When a 2D sheet of 2H-WS2 (3 layers) is calculated with rev-vdW-DF2, the ionization energy is 5.43 eV. Measurements on WS2 (R3m) find an ionisation energy of 5.74 eV (film, 1 layer). When SiGe (Imm2) is calculated with GGA-PBEsol, the a-axis lattice constant is 3.938 Å, the b is 11.78 Å, the c is 5.548 Å, the mass per unit volume is 3.900 g/cm3, the average distance from each atom to its closest neighbor is 2.378 Å and the smallest separation between two non-hydrogen atoms is 2.350 Å. When HfSiC2 (R3m) is calculated with GGA-PBE, the a-axis lattice constant is 3.310 Å, the c is 16.79 Å, the mass per unit volume is 7.211 g/cm3, the average distance from each atom to its closest neighbor is 1.976 Å and the average distance d_avg from Hf to the 4 nearest atoms is 2.137 Å. We ran LDA on an indium-on-molybdenum substitution (In_Mo) (site 1 of 4) in Mo4SSeTe6 (Pm) (1 in 8) (remark: doubtful: it includes the strain energy of another functional's geometry) and found that its substitution energy E_sub is 2.28 eV. We ran GGA-PBEsol on Na2Li2Ta3NbO12 (R3) and found that its formation energy from the elements is -2.71 eV atom⁻¹. We ran HSE06@PBE on a (010)-oriented surface of GaAl4P4As (Cm) (5.9 Å film) and found that its electron affinity (EA) is 4.83 eV. We ran GGA-PBE on a (110)-oriented surface of W2Mo5 (C2/m) (4.3 Å film) and found that its density of states within about 0.2 eV of the Fermi energy is 1.163 states/eV per atom. When the (100) surface of D022 NbAl3 (I4/mmm) (7.7 Å film) is calculated with GGA-PBEsol, the average distance from each atom to its closest neighbor is 2.685 Å, the film thickness measured between the outermost atomic centers is 5.764 Å and the closest atom–atom distance is 2.654 Å. We ran GGA-PBE on a (11-20)-oriented surface of Ga2PSb (P3m1) (8.3 Å film) and found that its average distance from each atom to its closest neighbor is 2.435 Å, its film thickness measured between the outermost atomic centers is 7.254 Å and its closest atom–atom distance is 2.331 Å. When the neutral arsenic vacancy (V_As) (site 1 of 6) in GaAlAs2 (P3m1) (48-atom cell, from the pure elements) is calculated with GGA-PBE (remark: doubtful: it includes the strain energy of another functional's geometry), the ΔE_f is 3.42 eV. We ran r²SCAN on Zr3Ga2 (P4/mbm) and found that its density of states within about 0.2 eV of the Fermi energy is 1.009 states/eV per atom. We ran HSE06@PBE on a (110)-oriented surface of HfSiO4 (I41/amd) (9.3 Å film) and found that its ionization energy is 9.19 eV. We ran GGA-PBEsol on a (010)-oriented surface of KNa2Cl3 (Immm) (11.8 Å film) and found that its electron affinity (EA) is 1.49 eV. We ran GGA-PBE on a calcium-on-yttrium substitution (Ca_Y) in YCrO4 (I41/a) (1 in 4) and found that its substitution energy E_sub is 1.64 eV. When a (100)-oriented surface of BaZnAsF (P4/nmm) (4.2 Å film) is calculated with GGA-PBEsol, the ionization energy is 3.94 eV. When TaNbTiVSe8 (P-1) is calculated with GGA-PBEsol, the mass per unit volume is 6.786 g/cm3, the average distance from each atom to its closest neighbor is 2.505 Å, the a-axis lattice constant is 6.401 Å, the b is 6.572 Å, the c is 6.574 Å and the average distance d_avg from Nb to the 6 nearest atoms is 2.559 Å. We ran GGA-PBE on ZnPb (Pm-3m) and found that its density of states within about 0.2 eV of the Fermi energy is 0.480 states/eV per atom and its mean Fermi speed is 11.99 10⁵ m/s. When Ti4TaMo2Al9 (Pmmm) is calculated with r²SCAN+rVV10, the theoretical E_gap is 0.00 eV. We ran r²SCAN on MgZn5O6 (Cm) (remark: doubtful: it includes the strain energy of another functional's geometry) and found that its formation energy from the elements is -1.87 eV atom⁻¹. When a (001)-oriented surface of Ga2Ge2O7 (C2/c) (13.9 Å film) is calculated with PW91 (remark: doubtful: it includes the strain energy of another functional's geometry), the specific surface energy is 0.97 J/m^2. When the (100) surface of Ta4RuNi (I422) (12.5 Å film) is calculated with GGA-PBE, the density of states within about 0.2 eV of the Fermi energy is 1.054 states/eV per atom. We ran PW91 on neutral copper in an interstitial position (Cu_i) in MgPbSeTe (R3m) (28-atom cell) (remark: doubtful) and found that its total magnetic moment per cell is 0.250 μB and its maximum spin magnetic moment on a single atom is 0.008 μB. We ran rev-vdW-DF2 on a neutral O interstitial in WMoSeTe3 (P3m1) (24-atom cell, from the pure elements) and found that its ΔE_f is -0.88 eV. We ran GGA-PBEsol on a neutral tin interstitial (Sn_i) in Si2GeSn (P-4m2) (under +2% of biaxial strain in the (001) plane, 32-atom cell) and found that its maximum change in position of a host atom is 2.544 Å.